Computed values

r2SCAN meta-GGA run on Na2Ge3P3 [P-1], Ca substituting for Na (12-fold site), 1 in 8 finished: calculated largest eigenvalue gap in the neighborhood of the Fermi level = 1.213 eV, calculated ε(lowest unoccupied) − ε(highest occupied) = 0.000 eV
HSE06 hybrid DFT run on Cd2SeTe [P3m1], Cl substituting for Te, 1 in 9 finished: calculated largest eigenvalue gap in the neighborhood of the Fermi level = 1.070 eV, calculated ε(lowest unoccupied) − ε(highest occupied) = 0.000 eV
HSE06 hybrid DFT run on AlIn₂N₄Sc [R3̄m], Al_In[0], 32-atom cell finished: calculated largest eigenvalue gap in the neighborhood of the Fermi level = 2.890 eV, calculated ε(lowest unoccupied) − ε(highest occupied) = 2.890 eV
r2SCAN meta-GGA run on tin(II) bromide [Pnma], Brᵢ[0], 24-atom cell finished: calculated largest eigenvalue gap in the neighborhood of the Fermi level = 2.358 eV, calculated ε(lowest unoccupied) − ε(highest occupied) = 0.000 eV [experimental value: undoped SnBr2 (Pnma): band gap = 3.4 eV (powder, 300 K, diffuse reflectance)]